ordered In0.5Al0.5Se (C2/c) by r²SCAN+rVV10 → reciprocal of the direction-averaged inverse hole effective mass 0.417 m₀
Sr2IrPtCN (F222) by optB86b-vdW (remark: doubtful: it includes the strain energy of another functional's geometry) → enthalpy of mixing ΔH_mix from the Pmmm end members Sr2IrPtN2 and Sr2IrPtC2 -47.03 meV/atom
Li2PdH6 (Fm-3m) by MS1 → reciprocal of the direction-averaged inverse hole effective mass 0.632 m₀
MoPt5 (Cmmm) by DFT-HSE06 → formation energy -0.23 eV atom⁻¹
Ba2SrLa3Ca6 (I4mm), ε_biax = +3% in the (110) plane by WC → near-Fermi-level density of states (DOS, window half-width ≈ 0.4 eV) 1.602 states/eV per atom
RuO4 (ruthenium(VIII) oxide) (C2/c), at a pressure of 6 GPa by BEEF-vdW → computed minimum direct band gap 2.324 eV
AlB3N4 (P-4m2), ε_biax = +1.2% in the (001) plane by DFT-r2SCAN → strain energy per atom 3.987 meV/atom, mean in-plane stress σ∥ (positive = tensile) 8.069 GPa
Cs2YSbTe4 (P2/m) by rSCAN → computed minimum direct band gap 1.542 eV
La3YSc4Sb4 (I4mm), sheared by +1.8% between the [001] and [100] axes by DFT-PBEsol → minimum optical phonon frequency ω_min at the Γ point (imaginary modes negative) 72.12 1/cm
PtPdAgIn (Pmmm) by DFT-HSE06 → vt (polycrystal) 2.067 km/s, θD from elastic constants 270.2 K
NaBaAgSnTe3S (P1) by DFT-r2SCAN → theoretical density 5.038 g/cc, mean nearest-neighbour distance 2.715 Å, a 6.788 Å, cell length b 6.884 Å, c 7.216 Å, average distance from S to its 3 nearest neighbors 2.572 Å
L12 Pt3Ti by DFT-HSE06 (remark: doubtful) → near-Fermi-level density of states (DOS, window half-width ≈ 0.2 eV) 0.215 states/eV per atom
MgZnSeTe (R3m) by PET-OMAD-S (machine-learned potential) → bulk modulus K 47 GPa
ScNbRu4 (F-43m) by PET-OMat-S (machine-learned potential) → G_Hill 65.40 GPa, VRH-averaged elastic modulus E 178.5 GPa, stiffness matrix element C11 268.6 GPa, stiffness matrix element C12 196.4 GPa, stiffness matrix element C44 97.31 GPa, ν_VRH 0.365
zinc-blende AlAs (F-43m), at 1.5 GPa by SCAN → average volume per atom 22.4 Å³/atom [lab value: AlAs (F-43m) at ambient pressure: volume = 22.67 Å³/atom (diffraction)]
Ga6AsP2Sb3 (C2/m), in the In6AsP2Sb3 lattice by DFT-r2SCAN → mean nearest-neighbour distance 2.654 Å, Ga-site bond length averaged over the 6 nearest neighbours 2.923 Å
FeGa2Si (P63/mmc) by r²SCAN+rVV10+SOC → near-Fermi-level density of states (DOS, window half-width ≈ 0.2 eV) 0.358 states/eV per atom
TaTi2AlB8 (P6/mmm) by DFT-PBEsol → bulk modulus K 250 GPa
In6GaP4As3 (R3m) by AK13 → computed band gap 0.91 eV
Pd6Ge2Si (P-6) by DFT-PBEsol → a 6.599 Å, c 3.458 Å, theoretical density 10.34 g/cc, mean nearest-neighbour distance 2.479 Å
K2SeI4 (I4/mmm) by DFT-r2SCAN → computed minimum direct band gap 1.736 eV
Cs2KAl3Bi3H3 (R3) by r²SCAN+D3(BJ) → average volume per atom 28.5 Å³/atom
Cu2MnGeS2Te2 (Fmm2) by DFT-PBEsol → net magnetization 0.57 μ_B/atom
ordered MgS0.25Se0.75 (Pm-3m), ε = -1.5% along [001], all other strain components zero by DFT-r2SCAN → mean nearest-neighbour distance 2.660 Å, shortest Mg nearest-neighbour distance 2.660 Å, largest Mg–ligand distance in the first coordination shell 2.700 Å